DFT results

crystal & symmetry & method & remark & result & expt. \\
\hline
FeCoNi & I4mm & SevenNet-0 (machine-learned potential) & doubtful: it relaxed to a cell whose proportions differ from the given one's by over 8%; without LO-TO splitting & highest optical phonon frequency at Γ 239 cm⁻¹ & - \\
MnFe2 & Cmmm & MEAM (force field) & without LO-TO splitting & highest optical phonon frequency at Γ 269 cm⁻¹ & - \\
YB6 & Pm-3m & LDA & - & near-Fermi-level density of states (DOS, window half-width ≈ 0.4 eV) 0.120 states/eV per atom & - \\
MnPdGe & P-62m & r²SCAN & - & magnetization M 1.17 μB/atom & saturation moment per atom 1.167 μB (powder, 6 K, saturation magnetization) \\